First-principles data

We ran DFT (r2SCAN) on Zn$_{6}$NbTa (space group No. 123) and found that its volume is 15 Å³ per atom.
We ran PET-OMat-S (machine-learned potential) on EuFCl (space group No. 129) and found that its volume is 20 Å³ per atom.
We ran PET-OMat-S+D3(BJ) (machine-learned potential) on Zr$_{2}$HfS$_{5}$Te (space group No. 1) and found that its volume is 23 Å³ per atom.
When Zr$_{2}$Hf (space group No. 191) is calculated with r²SCAN+D3(BJ)-ATM, the volume is 22 Å³ per atom.
When Ag2CuGa2 (space group I4mm) is calculated with DFT (PBEsol) (remark: doubtful: it relaxed to a cell whose proportions differ from the given one's by over 8%), the volume is 15 Å³ per atom.
We ran DFT (PBEsol) on B2Al8P2Sb7As (space group Pm) and found that its volume is 24 Å³ per atom.
We ran DFT (r2SCAN) on Al$_{2}$GaMg$_{2}$ (space group No. 10) and found that its volume is 18 Å³ per atom.
When PtTaZrGe$_{2}$ (space group No. 8) is calculated with DFT (PBEsol), the volume is 17 Å³ per atom.
We ran DFT (PBEsol) on GaAlCu$_{2}$Br$_{8}$ (space group No. 5) and found that its volume is 29 Å³ per atom.
When Ga$_{3}$YLa$_{2}$In$_{3}$ (space group No. 38) is calculated with DFT (PBEsol), the volume is 24 Å³ per atom.
When Al$_{2}$FeCrMg$_{2}$O$_{8}$ (space group No. 44) is calculated with DFT (r2SCAN) (remark: not the ground state), the volume is 10 Å³ per atom.
We ran PET-OMAD-S (machine-learned potential) on RhTiAs (space group No. 216) and found that its volume is 17 Å³ per atom. Measurements on RhTiAs (Pnma) find a volume of 14.88 Å³/atom (diffraction).
When Rh$_{2}$Ta (space group No. 141) is calculated with DFT (r2SCAN), the volume is 15 Å³ per atom.
We ran DFT (PBEsol) on Ti$_{4}$HfC$_{2}$N$_{3}$ (space group No. 107) and found that its volume is 10 Å³ per atom.
We ran SevenNet-l3i5 (machine-learned potential) on Mn$_{2}$V$_{6}$Zr (space group No. 12) and found that its volume is 14 Å³ per atom.
When Al$_{2}$Ga$_{6}$P$_{4}$SbAs$_{3}$ (space group No. 8) is calculated with hybrid DFT (HSE06), the volume is 22 Å³ per atom.
When Cr$_{3}$Hf$_{3}$AsP$_{2}$ (space group No. 189) is calculated with MACE-MPA-0 (machine-learned potential), the volume is 15 Å³ per atom.
When Cd$_{4}$SeS$_{3}$ (space group No. 38) is calculated with DFT (PBEsol), the volume is 27 Å³ per atom.
When CdMg$_{2}$CaTe$_{4}$ (space group No. 139) is calculated with DFT (PBEsol), the volume is 28 Å³ per atom.
We ran DFT (LDA) on AgCsO (space group No. 139) and found that its volume is 25 Å³ per atom. In experiments on it, the volume is 26.96 Å³/atom (diffraction).
We ran DFT (r2SCAN) on AuCa$_{2}$N (space group No. 63) and found that its volume is 20 Å³ per atom. In experiments on it, the volume is 19.89 Å³/atom (diffraction).
We ran DFT (PBEsol) on ZnPd$_{2}$CoSc$_{4}$ (space group No. 166) and found that its volume is 17 Å³ per atom.
We ran DFT (PBEsol) on GaHf$_{4}$AsN$_{2}$ (space group No. 187) and found that its volume is 15 Å³ per atom.
We ran DFT (r2SCAN) on Bi$_{2}$GaZr$_{3}$Ta$_{2}$Hf (space group No. 38) and found that its volume is 21 Å³ per atom.